First-principles data

tetragonal Na₄Mn₄PAs₃ (P4mm), +0.8% biaxial strain parallel to (100) | LDA | net moment 0.0 μB per atom
cubic NbCo (Pm3̄m) | r2SCAN | net moment 0.9 μB per atom
rhombohedral NiBr₂ (R3̄m) | r²SCAN0 | net moment 0.7 μB per atom
triclinic BaFe₂P₂O₈ (P1̄), uniaxially strained by +2.4% along [010] | LDA+U | net moment 0.6 μB per atom
triclinic Na₄CoP₂O₈ (P1̄) | r2SCAN | net moment 0.2 μB per atom
Li3Fe3PdO8 (R-3m), +1.6% biaxial strain in the (0001) plane | r2SCAN | net moment 1.0 μB per atom
Sr2CuTeO6 (I4/m), +0.8% biaxial strain in the (001) plane | r2SCAN | net moment 0.1 μB per atom
tetragonal Bi₂Mn₂O₃Se₂ (I4/mmm), uniaxially strained by +1% along [100] | HSE06 (remark: not the ground state) | net moment 1.1 μB per atom
TiVO4 (Cmmm), -0.5% biaxial strain in the (010) plane | PBEsol | net moment 0.2 μB per atom
cubic MnTe₂ (Pa3̄) | revPBE | net moment 1.1 μB per atom
tetragonal FePt₃ (P4/mmm), uniaxially strained by +1.6% along [001] | r2SCAN | net moment 0.0 μB per atom [measured: unstrained FePt3 (disordered fcc, Fm-3m): saturation moment per atom = 1 μB (disordered by cold working, low temperature)]
tetragonal MnFeCo₆ (P4/mmm) | LDA | net moment 0.6 μB per atom
rhombohedral LaVO₃ (R3̄c), same cell size and shape as LaNiO₃ | AM05 | net moment 0.0 μB per atom
hexagonal ordered W₀.₅Mo₀.₅Co₃ (P6̄m2), at a pressure of 15 GPa | PBEsol | net moment 0.1 μB per atom
cubic MnS (Fm3̄m) | PBE+D2 (remark: not the ground state) | net moment 2.2 μB per atom
orthorhombic TiV₂NbO₈ (Cmm2), sheared by +2.25% between the [001] and [100] axes | PBEsol | net moment 0.2 μB per atom
VS2 (Pa-3), +1% biaxial strain in the (001) plane | PBEsol | net moment 0.5 μB per atom
hexagonal AgRu (P6̄m2) | PBE | net moment 0.3 μB per atom
monoclinic TaRuO₄ (P2₁/c) | PBE | net moment 0.2 μB per atom
CdCl2-type NiI2 (R-3m) | rev-vdW-DF2 (remark: not the ground state) | net moment 0.7 μB per atom
cubic SrFeO₃, opposite spins on successive (001) layers | PBEsol | net moment 0.0 μB per atom [measured: SrFeO3 (Pm-3m): saturation moment per atom = 0.7 μB (in a saturating field, 4 K, pulsed-field magnetization along [111])]
cubic BaRuO₃ | AM05 | net moment 0.2 μB per atom [measured: saturation moment per atom = 0.16 μB (3C cubic perovskite)]
orthorhombic MnCoPdNi (Pmm2) | PBEsol | net moment 1.5 μB per atom
hexagonal MgCu₂TiO₄ (P6̄m2) | PBE (remark: doubtful) | net moment 0.1 μB per atom